r2SCAN gives Sr2Rh3Al in R-3m a volume of 19 Å³/atom.
PET-MAD-S 1.6 (machine-learned potential) gives La$_3$CuSiSe$_7$ in P6$_3$ a formation energy of -1.7 eV/atom.
PBEsol predicts that Nb3Zn2In in P4/mmm has a density of states within about 0.2 eV of the Fermi level of 0.494 states/eV per atom.
WC gives Mg$_4$RhAu in P4/mmm a formation energy of -0.4 eV/atom.
LDA predicts that Hf$_2$RuAl$_3$ in R$\bar{3}$m has a calculated band gap of 0.0 eV.
r2SCAN gives NiPd3In8 in Pm-3m a volume of 21 Å³/atom.
rSCAN gives NbMoPt$_6$ in P$\bar{6}$m2 (remark: doubtful: it includes the strain energy of another functional's geometry) a formation energy of -0.5 eV/atom.
PET-OMat-S (machine-learned potential) gives V$_3$Ir$_5$ in Amm2 a shear modulus (Hill average) of 143.6 GPa, a Young's modulus (Hill average) of 368.1 GPa, a Poisson's ratio (Hill average) of 0.282, a longitudinal speed of sound in a polycrystal of 5.350 km/s, a transverse speed of sound in a polycrystal of 2.950 km/s and an elastic Debye temperature of 406.0 K.
PBEsol+D3 gives Ni2In-type CaH$_2$ (starting from the Cmcm structure) an energy relative to the Pnma structure of 36.25 meV/atom.
PET-OMat-S (machine-learned potential) predicts that HfPdCuSi$_2$ in I$\bar{4}$m2 has a shear modulus (Hill average) of 49.55 GPa, a Young's modulus (Hill average) of 134.3 GPa, an elastic constant C11 of 179.2 GPa, an elastic constant C12 of 138.7 GPa, an elastic constant C13 of 132.2 GPa and an elastic constant C33 of 243.3 GPa.
PBEsol gives Tl$_2$SnZn$_2$Te$_4$ in C2/m a formation energy of -0.3 eV/atom.
PBEsol gives Be3Zn3S4Te2 in P3m1 a calculated band gap of 1.4 eV.
optB88-vdW gives Pb$_3$HgS$_4$ in P4/mmm (remark: doubtful: it includes the strain energy of another functional's geometry) a formation energy of -0.5 eV/atom.
PBEsol+D3(BJ) gives GaAl$_2$N$_3$ in Imm2 (P = 9 GPa) a calculated band gap of 3.2 eV. Measurements on GaAl2N3 (alloy, P63mc) find a band gap of 4.87 eV (film, optical transmittance and reflectance).
r2SCAN+rVV10 predicts that Tl2Pb2S3 in C2/m (+2% biaxial strain in the (001) plane, other dimensions held) has an energy relative to the unstrained cell of 6.246 meV/atom and a mean in-plane stress, positive in tension of 1.706 GPa.
AM05 gives TaNbMo2 in C2/m a density of states within about 0.2 eV of the Fermi level of 0.669 states/eV per atom and a mean Fermi velocity of 6.736 10⁵ m/s.